crystal & space group & functional & magnetization M [μB per atom] & experiment \\
\hline
calcite-type vanadium borate & R$\bar{3}$c & HSE06 & 0.40 & saturation moment per atom = 0.362 μB (single crystal, static magnetisation) \\
CaCo2GeN & Cmcm & r2SCAN & 0.00 & - \\
Li$_{2}$BeGeS$_{4}$ & I$\bar{4}$2m & r2SCAN & 0.00 & - \\
Ti$_{4}$MoC$_{4}$ & I4/m & r2SCAN & 0.00 & - \\